formula & symmetry & case & method & remark & result & lab value \\
\hline
Sc & No. 225 & (100) surface & GGA-PBE & - & specific surface energy 1.14 J/m2 & - \\
CsLiY2O4 & No. 160 & - & r²SCAN & - & magnetic moment 0.00 μB per atom & - \\
PdAc2O4 & No. 139 & (103) surface, differently terminated & r²SCAN & - & specific surface energy 1.02 J/m2 & - \\
3R-MoS2 & R3m & - & r2SCAN+rVV10 & - & average volume per atom 18.0 A^3/atom & volume = 17.73 Å³/atom (diffraction) \\
Pt2In3 & P63/mmc & - & r²SCAN & - & average volume per atom 21.5 A^3/atom & - \\
SnS2 & No. 194 & - & HSE & - & calculated E_g^dir 2.53 eV & SnS2 (CdI2 type, P-3m1): smallest direct gap = 2.88 eV (single crystal, forbidden direct transitions, optical absorption) \\
Mg2RuH6 & Fm-3m & Li on Mg's site & r2SCAN, against HSE06's band edges & - & position of the defect's donor level below E_CBM 2.71 eV; dopant acceptor ionization energy E_A − E_V 1.82 eV; depth of the defect's deepest level from the nearer band edge 1.82 eV & - \\
Os2BeSi2 & I4/mmm & - & r²SCAN & - & magnetic moment 0.00 μB per atom & - \\
Li2Pt & No. 191 & (30-31) surface & r²SCAN & - & specific surface energy 0.93 J/m2 & - \\
SH-functionalized Si(111) surface & - & - & LDA & counted from the hydrogen-terminated face & induced surface stress Δσ_s 0.190 N/m & - \\
PtS6Cl2 & P21/c & (100) surface & r2SCAN+rVV10 & - & ionization potential (semilocal DFT) 6.59 eV; electron affinity E_ea calculated with a semilocal XC functional 4.68 eV & - \\
Li2BaTh3Ge4 & No. 166 & (0001) surface & r²SCAN & - & WF 1.53 eV & - \\
RhAs3 & No. 204 & - & HSE & - & calculated band-gap energy 0.07 eV & - \\
ZrOsGe & No. 189 & - & r²SCAN & - & magnetic moment 0.00 μB per atom & - \\
K2Cu9S6 & Amm2 & - & r²SCAN & - & E_form -0.45 eV atom⁻¹ & - \\
InAl3N4 & No. 31 & - & r²SCAN & - & E_form -1.23 eV atom⁻¹ & - \\